Crystal & Symmetry & Case & Theory & Remark & Computed E_gap [eV] & expt. \\
\hline
RuNiSi & F-43m & - & rSCAN & - & 0.00 & - \\
wurtzite CdTe & P63mc & - & PBE & - & 0.65 & CdTe (P63mc): band gap = 1.47 eV (film, UV-Vis absorption) \\
GaAlO3 & R3c & under an applied pressure of 10 GPa & HSE06@PBE & - & 6.16 & GaAlO3 (alloy, R-3c): band gap = 6.45 eV (film, XPS energy-loss onset) \\
NaAgSe & P4/nmm & - & HSE06 & - & 1.01 & - \\
Ag2In2GeS6 & Cc & [010], [001] shear strain component = +2.25% & HSEsol & - & 1.84 & unstrained Ag2In2GeS6 (monoclinic, Cc): band gap = 1.96 eV \\
R8 Ge & R-3 & -0.75% isotropic strain within the (11-20) plane & PBE & - & 0.00 & - \\
Ga5AlN6 & P3m1 & at the lattice parameters of In5AlN6 & PBEsol & - & 0.44 & - \\
SrZrPt2Bi2 & R3m & +0.75% isotropic strain within the (0001) plane & PBE & - & 0.00 & - \\
BeTe & F-43m & - & HSE06+D3(BJ) & - & 2.61 & band gap = 2.8 eV \\
KNaF2 & R-3m & - & HSE06@PBE & - & 8.05 & - \\
RbSbF6 & R-3 & +1.2% isotropic strain within the (10-10) plane & GW (G₀W₀@PBEsol) & - & 9.49 & - \\
BNbO4 & Cmmm & at the lattice parameters of BVO4 & B3LYP & - & 0.99 & - \\
Bi2Se2ICl & Pmn21 & - & HSE06@PBE & - & 2.16 & - \\
Ba2ZrPbO6 & P4/mmm & - & LDA & - & 0.20 & - \\
Li2TaNbO6 & R3 & - & HSE06@PBE & - & 5.46 & - \\
ZrTiO4 & Pmmn & - & HSEsol & - & 3.72 & ZrTiO4 (alloy, Pbcn): band gap = 3.65 eV (diffuse reflectance at room temperature) \\
BaSrHf2O6 & Imm2 & - & PBEsol & - & 3.86 & - \\
AlBNAs & P-6m2 & under an applied pressure of 4.5 GPa & r2SCAN & - & 0.00 & - \\
Al2O3 & Pnnm & under an applied pressure of 8 GPa & HSE06@PBE & - & 5.48 & Al2O3 (phase not stated) at ambient pressure: band gap = 9.0 eV (bulk) \\
PtCu3Al4 & P4/mmm & +3% isotropic strain within the (001) plane & PBE & - & 0.00 & - \\
Al3PAs2 & Imm2 & at the lattice parameters of Ga3PAs2 & B3LYP & - & 2.77 & - \\
W2SeTe3 & P3m1 & under an applied pressure of 6 GPa & PBE0 & - & 1.32 & - \\
InAl2P2As & Imm2 & - & HSE06@PBE & - & 1.88 & - \\
alpha-PbO2-type SnO2 & Pbcn & +2% biaxial strain in the (010) plane, other dimensions held & r2SCAN & - & 1.49 & SnO2 (Pbcn): band gap = 3.74 eV (film, optical transmission) \\
CuZnO2 & Cm & at 12 GPa & r2SCAN & - & 0.00 & - \\
Mo3Ag & Pm-3n & - & LDA (VWN) & - & 0.00 & - \\
MgCdTe2 & P-4m2 & -2.4% axial strain in the [001] direction & PBE & - & 1.51 & - \\
Pb4SSe3 & Pm & under an applied pressure of 2 GPa & LDA & doubtful: the gap is so narrow that the bands may be crossed or inverted & 0.04 & - \\
ferroelectric LiNbO3 & - & initial space group Cc & vdW-DF-cx & - & 3.35 & band gap = 4.0 eV (approximate) \\
Bi6Te5Se & P3m1 & - & PBE+D3(BJ) & doubtful: the gap is so narrow that the bands may be crossed or inverted & 0.07 & - \\
ScBN2 & R3m & at the lattice parameters of InBN2 & HSE06 & - & 3.51 & - \\
CuCrTiTe4 & Ima2 & - & BLYP & - & 0.00 & - \\